Simulation summary

* PbOs<sub>2</sub>Ce<sub>6</sub> [No. 12]: r2SCAN total spin magnetic moment with spin-orbit coupling 3.93 μB per formula unit
* LaPSe [No. 62]: r2SCAN+rVV10 energy above hull (E<sub>hull</sub>) 0.0 meV per atom, cohesion energy 5.29 eV/atom, calculated density 5.56 g/cm^3
* Zr6PdGa [Pm-3]: r2SCAN unscreened plasma frequency 3.37 eV, rms Fermi velocity ⟨v_F²⟩^(1/2) 2.77 ×10⁵ m/s, interconnect figure of merit ρλ 13.7 ×10⁻¹⁶ Ω m², degree of transport spin polarisation 2 %
* GaAlO3 [Pna21]: HSE06 calculated energy band gap 5.5 eV; vs expt.: GaAlO3 (alloy, R-3c): band gap 6.45 eV (film, XPS energy-loss onset)
* TiInCuS<sub>3</sub> [No. 63]: r2SCAN In quadrupolar coupling magnitude 47.1 MHz, highest pure quadrupole resonance frequency of indium 7.85 MHz, V<sub>zz</sub> at the Ti nucleus 2.17 ×10²¹ V/m², η<sub>Q</sub>(Ti) 0.71, Ti quadrupolar coupling magnitude 13.0 MHz, highest pure quadrupole resonance frequency of titanium 2.63 MHz
* Rh<sub>5</sub>TiZr<sub>6</sub> [No. 71]: r2SCAN density of electronic states at ε<sub>F</sub> 0.81 per eV per atom
* Mn<sub>3</sub>Cd<sub>5</sub>Cl<sub>16</sub> [No. 8]: r2SCAN+U+rVV10 valence band edge splitting ΔE<sub>v</sub> between spin channels 0.09 eV, E<sub>CBM</sub>(opposite spin) − E<sub>CBM</sub> 0.02 eV
* Ga<sub>8</sub>Ni<sub>3</sub>Zr<sub>3</sub> [No. 12]: r2SCAN product of resistivity and electron mean free path along the least favourable axis 28.1 ×10⁻¹⁶ Ω m²
* ZnNaAs [No. 129]: r2SCAN ⟨q<sub>Bader</sub>⟩(Na) 0.83 e, ⟨q<sub>Bader</sub>⟩(Zn) 0.49 e, ⟨q<sub>Bader</sub>⟩(As) -1.32 e
* NiIrZnGa [F-43m]: r2SCAN average atomic basin volume of nickel from Bader analysis 11.5 Å³, average atomic basin volume of iridium from Bader analysis 19.0 Å³, average atomic basin volume of zinc from Bader analysis 10.1 Å³, average atomic basin volume of gallium from Bader analysis 10.8 Å³
* ZrHfP<sub>2</sub> [No. 186]: r2SCAN stiffness matrix element C<sub>11</sub> 225 GPa, stiffness matrix element C<sub>12</sub> 98.4 GPa, stiffness matrix element C<sub>13</sub> 103 GPa, stiffness matrix element C<sub>33</sub> 268 GPa, stiffness matrix element C<sub>44</sub> 132 GPa
* SnGaPt<sub>2</sub> [No. 62]: r2SCAN absorption cross section per unit volume of a small sphere in water from 400 to 700 nm 18 μm²/μm³, absorption cross section per unit volume of a small sphere in water from 700 to 1350 nm 7.0 μm²/μm³
* Pu<sub>3</sub>Cs<sub>3</sub>SbS<sub>8</sub> [No. 166]: r2SCAN+rVV10 unscreened plasma frequency 0.28 eV, rms Fermi velocity ⟨v_F²⟩^(1/2) 0.35 ×10⁵ m/s, interconnect figure of merit ρλ 302 ×10⁻¹⁶ Ω m², minimum unscreened plasma frequency 0.06 eV, maximum Drude plasma frequency 0.34 eV, resistivity–mean free path product along the best axis 215 ×10⁻¹⁶ Ω m²
* IrLaCa<sub>2</sub>Ba [No. 123]: r2SCAN interstitial electron count per f.u. 0.10
* CsLiGd2O4 [Cmcm]: r2SCAN minimum lithium–oxygen bond distance d<sub>min</sub> 1.96 Å, minimum gadolinium–oxygen bond distance d<sub>min</sub> 2.28 Å, minimum cesium–oxygen bond distance d<sub>min</sub> 3.08 Å
* RhRuBaAs<sub>2</sub> [No. 119]: r2SCAN density of electronic states at ε<sub>F</sub> 0.41 per eV per atom